Computed values

Compound, Symmetry, System, experimental value, Functional, Volume [Å³/atom]
TiMo5Ge2, P-4m2, at 8 GPa, -, DFT-PBEsol, 14.3
bismuth indate (BiInO3), "Pna2_1, no. 33", "ε_[010] = -1.6%, uniaxial", unstrained BiInO3 (Pna21): volume 13.99 Å³/atom (diffraction), DFT-r2SCAN, 14.1